Simulation summary

Formula & Space group & Theory & Static k value & observed \\
\hline
cesium yttrium oxide CsYO$_{2}$ & I$\bar{4}$2d & r2SCAN meta-GGA & 10 & - \\
Ca(OCN)₂ & C2/m, no. 12 & r2SCAN+rVV10 & 7 & - \\
Cd$_{3}$Sc$_{2}$Ge$_{3}$O$_{12}$ garnet & - & r2SCAN meta-GGA & 15 & - \\
BaMoO4 & I41/amd & r2SCAN meta-GGA & 7 & BaMoO4 (I41/a): static permittivity 8.6 (polycrystal, microwave dielectric measurement) \\
rubidium pentafluoroantimonate (Rb$_{2}$SbF$_{5}$) & Cmcm & r2SCAN meta-GGA & 7 & - \\
ZnO2 & Pa-3 & r2SCAN meta-GGA & 10 & - \\
NiSiSe & Pca2$_{1}$ & r2SCAN+rVV10 & 31 & - \\
Na3TlF6 & R3 & r2SCAN+rVV10 & 5 & - \\
sodium gold telluride NaAuTe & Cmcm & r2SCAN+rVV10 & 15 & - \\
Li2Br3(ClO4) & P2 & r2SCAN+rVV10 & 6 & - \\
Sn$_{6}$SiF$_{16}$ & C2/c & r2SCAN+rVV10 & 17 & - \\
intermetallic CaMg$_{2}$Bi$_{2}$ & P$\bar{3}$m1 & r2SCAN+rVV10 & 17 & - \\
rutile magnesium fluoride & - & r2SCAN meta-GGA & 5 & static permittivity 5.5 \\
AuOCl & P21/c & r2SCAN+D4 & 7 & - \\
Mg6SbAsN2 & Fm-3m & r2SCAN meta-GGA & 30 & - \\
RbB$_{5}$C & Pm & r2SCAN meta-GGA & 7 & - \\
sodium niobium selenide NaNbSe$_{2}$ & P6$_{3}$/mmc & r2SCAN meta-GGA & 13 & - \\
Sr$_{4}$Sb$_{2}$O & I4mm & r2SCAN meta-GGA & 28 & - \\
barium calcium bromide Ba$_{2}$CaBr$_{6}$ & P$\bar{6}$2m & r2SCAN meta-GGA & 11 & - \\
Cd$_{2}$Sb$_{3}$I & C2/c & r2SCAN+rVV10 & 16 & - \\
gallium tin sulfide Ga$_{4}$SnS$_{4}$ & Pa$\bar{3}$ & r2SCAN+rVV10 & 11 & - \\
KAsTe$_{2}$ & R$\bar{3}$m & r2SCAN+rVV10 & 70 & - \\
magnesium hexafluorosilicate (MgSiF$_{6}$) & Imma & r2SCAN+rVV10 & 4 & - \\
sodium silver antimonide Na$_{2}$AgSb & Cmcm & r2SCAN+rVV10 & 16 & - \\